{"compound": "MgHg5O6", "space_group": "Cm", "method": "MACE-MPA-0 (machine-learned potential)", "average volume per atom [Å3/atom]": 17.4}
{"compound": "rhombohedral graphite (carbon)", "space_group": "R-3m", "system": "(0001) in-plane biaxial strain of +1.5%", "experimental value": "unstrained C (R-3m): volume 8.74 Å³/atom (diffraction)", "method": "rev-vdW-DF2", "average volume per atom [Å3/atom]": 9.0}